DFT results

PBEsol gives TaHf$_{2}$Si$_{2}$ (#127) a net moment of 0.00 μB per atom. r2SCAN gives Tl$_{2}$Pd$_{6}$B (#225) a width of the hyperbolic range of photon energy of 0.00 eV, a chroma C* of 10, a lightness L* of 83, a redness a* of 2, a yellowness b* of 10 and a least plasma energy over polarisations of 4.13 eV. HSE06 with spin-orbit coupling predicts that Bi$_{2}$TeSe$_{2}$ (#160) has an excess of the least direct gap over the band gap with spin-orbit coupling in HSE06 of 0.04 eV and a valley splitting of the valence edge in HSE06 of 0.000 meV. r2SCAN gives NbMoB3 (Cmcm) an energy of formation of -0.67 eV per atom. r2SCAN+rVV10 gives Ba2Pt2I (P63/mmc) a volume of 33.1 Å³ per atom. r2SCAN+rVV10 predicts that ZrLaOS$_{2}$ (#62) has a density of 5.38 g/cm³, an energy above competing phases of 109 meV/atom, a cohesive energy of 6.52 eV/atom and a states at Fermi level of 0.33 per eV per atom. r2SCAN+rVV10 predicts that HfNiS$_{2}$ (#156) has a density of 7.56 g/cm³, an energy above competing phases of 19 meV/atom and a cohesive energy of 5.77 eV/atom. r2SCAN+rVV10 predicts that Ta$_{2}$Tl$_{4}$S$_{11}$ (#2) has a density of 5.88 g/cm³, an energy above competing phases of -12 meV/atom and a cohesive energy of 4.19 eV/atom. r2SCAN predicts that Zn$_{2}$SrO$_{3}$ (#71) has a mean electron mass of 0.31 electron masses. r2SCAN with independent particles and HSE06's gap predicts that K4CaZnSe4 (I222) has an electronic permittivity by independent particles of 3.91, a Abbe number of 13.4, a spread of the onset of absorption between polarisations of 0.11 eV, a limiting solar efficiency of a film 500 nm thick of 2.1 % and an absorption coefficient at 589 nm of 0.00 per μm. r2SCAN, from the optical spectrum gives cubic perovskite MoPbO$_{3}$ (#221) a plasma energy of the free electrons of 3.22 eV. r2SCAN gives VNbBaO$_{6}$ (#7) a density of 5.14 g/cm³ and a cohesive energy of 6.30 eV/atom. linear response in PBEsol predicts that Ra3Pd2AgHg3 (P-62m) has an electron-phonon coupling λ of 0.46. r2SCAN predicts that TaO$_{2}$F (tantalum dioxyfluoride) (#9) has a net moment of 0.00 μB per atom. Experimentally, PtGeSe (Pca21) has a volume of 18.24 Å³/atom (diffraction). HSE06 gives PtGeSe (Pca21) a volume of 18.3 Å³ per atom. r2SCAN+rVV10 predicts that BiBaO$_{2}$Cl (#63) has a density of 6.39 g/cm³, an energy above competing phases of -62 meV/atom and a cohesive energy of 4.66 eV/atom. rev-vdW-DF2 predicts that InPbPSe (P3m1) has a volume of 28.2 Å³ per atom. r2SCAN+rVV10 predicts that ScLiSe$_{2}$ (#166) has a lowest optical vibration at Γ of 132 cm⁻¹ and a highest vibration at Γ, with the longitudinal shift of 344 cm⁻¹. r2SCAN gives LiNi2Sn3 (P-6m2) a volume of 18.5 Å³ per atom. r2SCAN predicts that KLuS2 (R-3m) has a net moment of 0.00 μB per atom. HSE06+D3 predicts that K2CaGe2Te2O12 (P-3) has a theoretical band gap of 5.22 eV. Experimentally, Zn2TiO4 (alloy, Fd-3m) has a highest zone-centre phonon of 721 cm⁻¹ (295 K, polarized Raman). r2SCAN gives Zn2TiO4 (P4122) (window: 120 400) a strongest Raman line between 120 and 400 cm⁻¹ of 360 cm⁻¹, a scattering efficiency of the strongest Raman line between 120 and 400 cm⁻¹ of 201.3 10⁻⁹ per cm and steradian, a scattering efficiency of all the Raman lines between 120 and 400 cm⁻¹, longitudinal ones aside of 626.5 10⁻⁹ per cm and steradian, a share of the strongest Raman line between 120 and 400 cm⁻¹ in the spectrum's area of 16 % and a highest vibration at Γ, without the longitudinal shift of 711 cm⁻¹. AMSET in r2SCAN predicts that ZnMg$_{3}$O$_{4}$ (#139) (temperature: 300, carriers: holes, doping: 19) has a mobility of holes at 300 K by AMSET of 49 cm²/(V s), a Seebeck coefficient with 10¹⁹ holes per cm³ at 300 K by AMSET of 371 μV/K and a peak power factor with holes at 300 K by AMSET of 16.5 μW/(cm K²). r2SCAN predicts that RbNa2O(OH) (I4mm) has an energy of formation of -1.34 eV per atom.